DFT results

HSE06 run on NbKF6 [Fm-3m] finished: mean atomic volume = 23.7 Å³/atom [experiment: NbKF6 (P-4c2): volume = 16.85 Å³/atom (diffraction)]
SG4 run on CoSi [Pnma], (001) biaxial strain, ε = +2.4% finished: mean atomic volume = 11.5 Å³/atom
PET-MAD-S 1.6 (machine-learned potential) run on AlGaB3N5 [R3m] finished: mean atomic volume = 7.8 Å³/atom
PET-OMat-S (machine-learned potential) run on Pd3W [I4/mmm], P = 2.5 GPa finished: mean atomic volume = 14.9 Å³/atom
r2SCAN run on GaInNb4Hf4 [Cmmm] finished: mean atomic volume = 19.6 Å³/atom
PBEsol run on Ca4N2Se [Cmcm] finished: mean atomic volume = 19.2 Å³/atom
EAM (force field) run on AuCoFe3Ti [R3m] finished: mean atomic volume = 13.2 Å³/atom
r2SCAN run on Si2GeSn [R3m], +1.6% biaxial strain in the (0001) plane finished: mean atomic volume = 24.7 Å³/atom